| compound | symmetry | system | expt. | theory | remark | result |
|---|---|---|---|---|---|---|
| AlSb | Pa-3 | - | AlSb (cubic, F-43m): formation enthalpy = -50.2 kJ/mol (298 K) | PET-OMAD-S+D3(BJ) (machine-learned potential) | - | formation energy 0.03 eV/atom |
| K2TeO3 | P321 | - | - | GGA-PBEsol | - | lowest optical phonon at the zone centre (negative if imaginary) 63.61 cm⁻¹; mean electronic relative permittivity 2.887; long-wavelength refractive index (mean over directions) 1.699; birefringence (extraordinary less ordinary index) -0.061 |
| cesium lithium scandium bromide CsLi2ScBr6 | No. 148 | - | - | optB88-vdW | - | elastic constant C33 28.29 GPa; elastic constant C44 6.11 GPa; Poisson's ratio (Hill average) 0.296; longitudinal speed of sound in a polycrystal 2.929 km/s; transverse speed of sound in a polycrystal 1.577 km/s; elastic Debye temperature 164.5 K |
| gallium aluminum phosphide GaAl2P3 | No. 71 | - | - | SCAN | - | density of states within about 0.2 eV of the Fermi level 0.397 states/eV per atom |
| CsKAuAs | Ama2 | - | - | GGA-PBEsol | - | transverse speed of sound in a polycrystal 1.093 km/s; elastic Debye temperature 114.8 K |
| yttrium tantalum germanide YTa2Ge2 | No. 139 | - | - | WC | - | density of states within about 0.2 eV of the Fermi level 0.298 states/eV per atom |
| Hf2N2O | No. 139 | - | - | GGA-PBEsol | - | elastic constant C33 282.1 GPa; elastic constant C44 21.22 GPa; Poisson's ratio (Hill average) 0.382; longitudinal speed of sound in a polycrystal 5.404 km/s; transverse speed of sound in a polycrystal 2.363 km/s; elastic Debye temperature 308.9 K |
| intermetallic VHg2 | No. 139 | - | - | GGA-PBEsol | - | density 14.04 g/cm³; mean distance to the nearest neighbour 2.836 Å; lattice constant a 2.916 Å; lattice constant c 12.58 Å; mean distance from the Hg site to its 10 nearest neighbours 2.933 Å |
| α-Al4SiC4 | - | +3% uniaxial strain along [1-100] | unstrained Al4SiC4 (hexagonal wurtzite-type Al4SiC4, P63mc): smallest direct gap = 3.2 eV (phase modulated spectroscopic ellipsometry) | HSE | - | computed smallest direct gap 2.501 eV; energy relative to the unstrained cell 10.20 meV/atom; uniaxial stress, positive in tension 9.640 GPa |
| Hg3Zn5S5Se3 | P3m1 | - | - | r²SCAN | - | lattice constant a 3.989 Å; lattice constant c 26.69 Å; density 5.985 g/cm³; mean distance to the nearest neighbour 2.415 Å; shortest distance from Se to its first shell of neighbours 2.436 Å; longest distance from Se to its first shell of neighbours 2.625 Å |
| Hf2SiB6 | P6/mmm | - | - | MS2 | - | density of states within about 0.2 eV of the Fermi level 0.187 states/eV per atom |
| sodium lanthanum telluride NaLaTe2 | No. 160 | - | - | GGA-PBEsol | - | elastic Debye temperature 149.2 K |
| manganese bismuth iodide Mn3BiI3 | No. 6 | on the lattice of Zn3BiI3 | - | PBEsol+DMFT | - | computed band gap 1.30 eV |
| thallium gallium aluminum phosphide TlGa3Al2P6 | No. 156 | - | - | r²SCAN | doubtful | mean electronic relative permittivity 9.230; long-wavelength refractive index (mean over directions) 3.038 |
| potassium rubidium scandium telluride KRb2Sc3Te6 | No. 8 | - | - | PET-OMat-S (machine-learned potential) | - | volume 34.3 Å³/atom |
| intermetallic Fe2NiGa | No. 216 | - | - | r2SCAN-L | - | density of states within about 0.2 eV of the Fermi level 0.463 states/eV per atom; mean Fermi velocity 4.316 10⁵ m/s; spin polarisation near the Fermi level -7.55 %; largest spin moment on one atom 2.678 μB |